{"formula": "ordered TaRhGa₀.₅Al₀.₅", "sg": "P6̄m2, #187", "xc": "r2SCAN meta-GGA", "volume [Å³/atom]": 15.1}
{"formula": "HfZrVS₆", "sg": "R3, #146", "xc": "rev-vdW-DF2", "volume [Å³/atom]": 20.4}
{"formula": "InGa5N5As", "sg": "P3m1", "xc": "rev-vdW-DF2", "volume [Å³/atom]": 14.0}
{"formula": "NbMoCr₂N₂", "sg": "P4mm, #99", "case": "-1.5% (001) biaxial strain", "xc": "GGA-PBEsol", "volume [Å³/atom]": 10.4}
{"formula": "Cs6O2ClBr", "sg": "Cmmm", "xc": "r2SCAN meta-GGA", "volume [Å³/atom]": 37.2}
{"formula": "PdAu₂", "sg": "C2/m, #12", "xc": "r2SCAN meta-GGA", "volume [Å³/atom]": 16.7}
{"formula": "RhPd₈", "sg": "I4/mmm, #139", "case": "+1.5% (001) biaxial strain", "xc": "r2SCAN meta-GGA", "volume [Å³/atom]": 15.0}
{"formula": "CoPtNiSi₃", "sg": "Pmm2, #25", "case": "-3.6% uniaxial strain parallel to [100]", "xc": "r2SCAN+rVV10", "volume [Å³/atom]": 13.4}
{"formula": "In2GaAl2N5", "sg": "I-4m2", "xc": "GGA-PBEsol", "volume [Å³/atom]": 12.5}
{"formula": "PdCu4", "sg": "P42/m", "case": "-2.4% biaxial strain in the (001) plane", "lab value": "unstrained PdCu4 (P42/m): volume 12.44 Å³/atom (diffraction)", "xc": "r2SCAN meta-GGA", "volume [Å³/atom]": 12.1}
{"formula": "CuAl₈", "sg": "I4/mmm, #139", "case": "+1% (001) biaxial strain", "xc": "r2SCAN+rVV10", "volume [Å³/atom]": 15.5}
{"formula": "TiPd₂O₆", "sg": "P3̄1m, #162", "xc": "MACE-MPA-0+D3(BJ) (machine-learned potential)", "volume [Å³/atom]": 10.6}
{"formula": "ZrSn₂PtSe₈", "sg": "P2/m, #10", "case": "P = 3 GPa", "xc": "r2SCAN+D3(BJ)", "volume [Å³/atom]": 23.5}
{"formula": "γ-TiAl", "case": "+0.5% uniaxial strain parallel to [001]", "xc": "DFT-LDA", "volume [Å³/atom]": 15.3}
{"formula": "W₆PtRh", "sg": "P4/mmm, #123", "xc": "r2SCAN meta-GGA", "volume [Å³/atom]": 15.5}
{"formula": "Ru₂Ir₉Co", "sg": "P4/mmm, #123", "case": "-1% (100) biaxial strain", "xc": "GGA-PBEsol", "volume [Å³/atom]": 13.5}